Simulation summary

B1 CaO, under 5 GPa | rigid-ion Morse (force field) | average volume per atom: 13.1 Å3/atom; vs measured: CaO (Fm-3m) at ambient pressure: volume 13.95 Å³/atom (298 K, diffraction)
NaNCO (R3m), under 4 GPa | DFT (r2SCAN) | average volume per atom: 12.4 Å3/atom; vs measured: NaNCO (R3m) at ambient pressure: volume 13.93 Å³/atom (diffraction)
beta-Mg2Si, -0.5% (110) biaxial strain | DFT-LDA | average volume per atom: 20.2 Å3/atom; vs measured: unstrained Mg2Si (Fm-3m): volume 21.22 Å³/atom (diffraction)
Li3Sb (Fm-3m), +1.6% (001) biaxial strain | DFT (r2SCAN) | average volume per atom: 17.7 Å3/atom; vs measured: unstrained Li3Sb (Fm-3m): volume 17.75 Å³/atom (diffraction)
TaSiC2 (P-4m2) | DFT (PBEsol) | average volume per atom: 12.1 Å3/atom
Hf2Si (I4/mcm) | PET-OMat-S (machine-learned potential) | average volume per atom: 18.7 Å3/atom
TiMoGe (P3m1) | DFT (r2SCAN) | average volume per atom: 16.5 Å3/atom
GeSi3 (P3m1), -1% uniaxial strain along [0001] | DFT (PBEsol) | average volume per atom: 20.4 Å3/atom
Ruddlesden-Popper Sr2TiO4, -1% (001) biaxial strain | WC | average volume per atom: 13.3 Å3/atom; vs measured: unstrained Sr2TiO4 (I4/mmm): volume 13.58 Å³/atom (diffraction)
SiGe (Pmma), -1% biaxial strain in the (001) plane | DFT (PBE) | average volume per atom: 21.8 Å3/atom
zinc-blende CdSe (F-43m), at 4 GPa | DFT (PBEsol) | average volume per atom: 26.3 Å3/atom; vs measured: CdSe (P63mc) at ambient pressure: volume 28.05 Å³/atom (diffraction)
hcp Hf (P63/mmc) | DFT (r2SCAN) | average volume per atom: 22.4 Å3/atom; vs measured: volume 22.35 Å³/atom (diffraction)
Os (P63/mmc), -0.8% biaxial strain in the (0001) plane | DFT (r2SCAN) | average volume per atom: 13.8 Å3/atom; vs measured: unstrained Os (P63/mmc): volume 13.98 Å³/atom (diffraction)
antifluorite Na2S (Fm-3m), under 3 GPa | DFT (PBE) | average volume per atom: 21.7 Å3/atom; vs measured: Na2S (Fm-3m) at ambient pressure: volume 23.39 Å³/atom (diffraction)
B2AsSb (P-4m2), +2% (100) biaxial strain | rev-vdW-DF2 | average volume per atom: 16.6 Å3/atom
HfMoN (P3m1) | DFT (PBEsol) | average volume per atom: 13.5 Å3/atom
rock-salt BaTe (Fm-3m) | PET-OMAD-S (machine-learned potential) | average volume per atom: 41.9 Å3/atom; vs measured: volume 42.62 Å³/atom (diffraction)
Rb2BrF (P4/mmm) | revPBE | average volume per atom: 35.9 Å3/atom
PdAsS (P2_13) | DFT-LDA | average volume per atom: 17.0 Å3/atom; vs measured: volume 17.56 Å³/atom (diffraction)
LiF (Fm-3m), +0.5% (111) biaxial strain | DFT (PBEsol) | average volume per atom: 8.1 Å3/atom; vs measured: unstrained LiF (Fm-3m): volume 8.17 Å³/atom (diffraction)
Pt (Fm-3m) | DFT (PBE) | average volume per atom: 15.6 Å3/atom; vs measured: volume 15.08 Å³/atom (diffraction)
ordered Si0.5Ge0.25Sn0.25 (P-4m2), -1% (001) biaxial strain | PET-OMat-S (machine-learned potential) | average volume per atom: 24.6 Å3/atom
TiSiO4 (F-43m) | DFT (r2SCAN) | average volume per atom: 20.5 Å3/atom
SnGe (P-3m1) | DFT (PBE) | average volume per atom: 30.4 Å3/atom